First-principles data

[r2SCAN+rVV10] KYbSe2 (space group R-3m): computed SOC-corrected band gap = 0.00 eV
[r²SCAN] HfPtAl (space group P-62c): computed SOC-corrected band gap = 0.00 eV
[r²SCAN] Cu2MnSn (space group Fm-3m): computed SOC-corrected band gap = 0.00 eV
[r2SCAN+U] CoFeO12Ta4 (space group Cmmm): computed SOC-corrected band gap = 2.07 eV
[r2SCAN+U] Ba3Bi2FeO9 (space group P-3m1): computed SOC-corrected band gap = 0.00 eV
[r2SCAN+rVV10] Cu2ZnGeTe4 (space group I-42m): computed SOC-corrected band gap = 0.00 eV
[r²SCAN] Au15Pd (space group P-6m2): computed SOC-corrected band gap = 0.00 eV
[r2SCAN+rVV10] In3GaTe4 (space group I-42m): computed SOC-corrected band gap = 0.00 eV
[r2SCAN+rVV10] SeTa2 (space group P4/nmm): computed SOC-corrected band gap = 0.00 eV; vs measured: band gap 0 eV (a metal, no gap)
[r²SCAN] WP2 (space group Cmc21): computed SOC-corrected band gap = 0.00 eV; vs measured: band gap 0 eV (a metal, no gap)
[r2SCAN+U] Bi2Fe2O7 (space group Fd-3m): computed SOC-corrected band gap = 0.00 eV
[r²SCAN] NiPtSi2 (space group P21/m): computed SOC-corrected band gap = 0.00 eV
[r²SCAN] Ge3W5 (space group I4/mcm): computed SOC-corrected band gap = 0.00 eV
[r2SCAN+rVV10] GeTe8V4 (space group F-43m): computed SOC-corrected band gap = 0.00 eV
[r²SCAN] HfN4Sc4 (space group R-3m): computed SOC-corrected band gap = 0.00 eV
[r²SCAN] Cr3Pt (space group Pm-3n): computed SOC-corrected band gap = 0.00 eV
[r2SCAN+rVV10] SSb (space group P-3m1): computed SOC-corrected band gap = 0.00 eV
[r²SCAN] HfN3Ti2 (space group Immm): computed SOC-corrected band gap = 0.00 eV
[r²SCAN] OYb (space group Fm-3m): computed SOC-corrected band gap = 0.00 eV; vs measured: OYb (Fm-3m): band gap 0.25 eV (film, optical absorption)
[r²SCAN] shandite-type Ni3Sn2S2 (space group R-3m): computed SOC-corrected band gap = 0.00 eV; vs measured: band gap 0 eV (metallic, no gap)
[r2SCAN+U] MnO6RhTe (space group P-31c): computed SOC-corrected band gap = 0.00 eV
[r²SCAN] AsCaPt (space group I4_1md): computed SOC-corrected band gap = 0.00 eV; vs measured: band gap 0 eV (a metal, no gap)
[r2SCAN+rVV10] CsI8K3Rb4 (space group R-3m): computed SOC-corrected band gap = 4.11 eV
[r2SCAN+rVV10] Ge2SeTe2 (space group Cmc2_1): computed SOC-corrected band gap = 0.00 eV
[r2SCAN+rVV10] AgCdCuSe4Sn (space group I-4): computed SOC-corrected band gap = 0.00 eV
[r²SCAN] O15Pb5TiZr4 (space group Cm): computed SOC-corrected band gap = 3.12 eV